How well do first-principles methods describe PbTaSe2 (P-6m2)?

### Band gap
| source | value | notes |
|---|---|---|
| PBE+SOC | 0.00 eV | calculated |
| PBEsol | 0.00 eV | calculated |
| r2SCAN+SOC | 0.00 eV | calculated |
| MS2 | 0.00 eV | calculated |
| MS-PBEl | 0.00 eV | calculated |
| PW91 | 0.00 eV | calculated |
| rev-vdW-DF2 | 0.00 eV | calculated |
| r2SCAN+rVV10 | 0.00 eV | calculated |
| r2SCAN | 0.00 eV | calculated |
| PBE | 0.00 eV | calculated |
| HSE06 | 0.00 eV | calculated |
| revPBE | 0.00 eV | calculated |
| LDA | 0.00 eV | calculated |
| AM05 | 0.00 eV | calculated |
| expt. | 0 eV | a metal, no gap |

### Volume
| source | value | notes |
|---|---|---|
| LDA | 23.17 Å³/atom | calculated |
| PW91 | 24.86 Å³/atom | calculated |
| BLYP | 26.77 Å³/atom | calculated |
| r2SCAN | 24.51 Å³/atom | calculated |
| PBE0 | 24.2 Å³/atom | calculated |
| vdW-DF-cx | 23.87 Å³/atom | calculated |
| PBE | 24.94 Å³/atom | calculated |
| SevenNet-l3i5 (machine-learned potential) | 24.82 Å³/atom | calculated |
| B3LYP | 25.69 Å³/atom | calculated |
| PBEsol | 23.69 Å³/atom | calculated |
| HSE06 | 24.25 Å³/atom | calculated |
| PBE+D3 | 23.82 Å³/atom | calculated |
| rev-vdW-DF2 | 24.39 Å³/atom | calculated |
| r2SCAN0 | 24.05 Å³/atom | calculated |
| expt. | 23.96 Å³/atom | diffraction |

### Lattice constant a
| source | value | notes |
|---|---|---|
| revPBE+D3 | 3.404 Å | calculated |
| B3LYP | 3.528 Å | calculated |
| OFR2 | 3.434 Å | calculated |
| vdW-DF-cx | 3.43 Å | calculated |
| rev-vdW-DF2 | 3.457 Å | calculated |
| r2SCAN+D4 | 3.454 Å | calculated |
| optB86b-vdW | 3.452 Å | calculated |
| r2SCAN | 3.469 Å | calculated |
| r2SCAN+D3 | 3.444 Å | calculated |
| HSE06 | 3.45 Å | calculated |
| PBE | 3.481 Å | calculated |
| LDA | 3.395 Å | calculated |
| PBEsol | 3.422 Å | calculated |
| MS2 | 3.433 Å | calculated |
| expt. | 3.447 Å | 295 K, powder X-ray diffraction |
| expt. | 3.45 Å | alpha phase, hexagonal, X-ray diffraction |
| expt. | 3.44 Å | diffraction |

### Lattice constant c
| source | value | notes |
|---|---|---|
| r2SCANh | 9.402 Å | calculated |
| r2SCAN+D3 | 9.354 Å | calculated |
| HSEsol | 9.32 Å | calculated |
| PBEsol | 9.345 Å | calculated |
| optB86b-vdW | 9.421 Å | calculated |
| r2SCAN+rVV10 | 9.361 Å | calculated |
| r2SCAN+D4 | 9.379 Å | calculated |
| HSE06 | 9.409 Å | calculated |
| PBE | 9.504 Å | calculated |
| B3LYP | 9.532 Å | calculated |
| vdW-DF3-opt2 | 9.414 Å | calculated |
| r2SCAN | 9.413 Å | calculated |
| PBE0 | 9.41 Å | calculated |
| LDA | 9.263 Å | calculated |
| expt. | 9.35 Å | diffraction |
| expt. | 9.353 Å | 295 K, powder X-ray diffraction |

### Debye temperature
| source | value | notes |
|---|---|---|
| r2SCAN+D4 | 162 K | calculated |
| LDA | 162 K | calculated |
| HSE06 | 189 K | calculated |
| revPBE | 167 K | calculated |
| BLYP | 176 K | calculated |
| AM05 | 164 K | calculated |
| PBE0 | 193 K | calculated |
| RPBE | 168 K | calculated |
| LAK | 178 K | calculated |
| PBE | 166 K | calculated |
| r2SCAN+D3 | 158 K | calculated |
| PBEsol | 157 K | calculated |
| revTPSS | 102 K | calculated |
| r2SCANh | 188 K | calculated |
| expt. | 161 K | from the low-temperature heat capacity, on a single crystal |